Computed values

MgSnN₂ [P4₁2₁2] by HSE06 => calculated least direct gap 2.32 eV [experiment: MgSnN2 (alloy, Fm-3m): band gap = 2.3 eV]